formula; space group; case; expt.; functional; remark; result
SrPb; Cmcm; -; -; GGA-PBE; doubtful; average Fermi velocity 4.498 10⁵ m/s
NaBaZrBiO₆; F4̄3m; -; -; GLLB-SC; doubtful; mh* (harmonic average over directions) 2.374 m_e
TiMo; C2/m; -; -; WC; -; "mean density of states in a window of roughly ±0.2 eV centred on EF 1.192 states/eV per atom; average Fermi velocity 3.419 10⁵ m/s"
Sr2PbNbO6; P4mm; -; -; GGA-PBEsol; doubtful: it includes the strain energy of another functional's geometry; total-energy difference E − E_P4/mmm -27.15 meV per atom
IrNi7Si4; P-3m1; -; -; GGA-PBEsol; -; mean density of states in a window of roughly ±0.4 eV centred on EF 0.517 states/eV per atom
ordered W₀.₇₅Mo₀.₂₅Te₂; P6̄m2; (0001)-plane biaxial strain: -3%; -; HSE06@PBE; -; theoretical band-gap energy 1.0 eV
BiSbSe₃; R3m; ordered, space group R3m, 50% unlike pairs; -; LDA; doubtful: it includes the strain energy of another functional's geometry; relative energy taking the R3m atomic ordering with 33% unlike-species pairs as zero -2.489 meV per atom
ordered Ge₀.₅Sn₀.₅O₂; Cmmm; -; -; PET-MAD-S 1.6 (machine-learned potential); -; K0 222 GPa
YGaN2; R-3m; -; -; r2SCAN+rVV10; -; CBM effective mass 0.42 m_e
H₄Pb₂CuO₄Cl₂; P4mm; (001)-plane biaxial strain: +2%; unstrained H4Pb2CuO4Cl2 (P4mm): volume 14.63 Å³/atom (diffraction); GGA-PBEsol; -; volume 15 Å3/atom
Sn2GeSi2; R3m; -2% biaxial strain in the (0001) plane; -; GFN1-xTB (tight binding); -; "strain energy per atom 7.721 meV per atom; mean in-plane stress (negative in compression) -2.273 GPa"
Ca₂Cu₃O₄Cl₂; I4/mmm; -; -; r²SCAN; -; "mean density of states in a window of roughly ±0.4 eV centred on EF 0.160 states/eV per atom; spin polarization around the Fermi energy -8.53 %; largest on-site spin moment 0.653 μ_B"
Ga₄Cl₇; R3̄m; -; -; HSE06@PBE; -; theoretical smallest direct gap 4.090 eV
LuYO3; P3m1; -; -; MACE-MPA-0 (machine-learned potential); without LO-TO splitting; highest-frequency Γ mode without LO–TO splitting 493 cm^-1
La₃InB; Pm3̄m; using the La₃InC cell parameters; -; GGA-PBE; -; K0 54 GPa
Ge11Si; Cm; -; -; HSE; -; theoretical band-gap energy 0.6 eV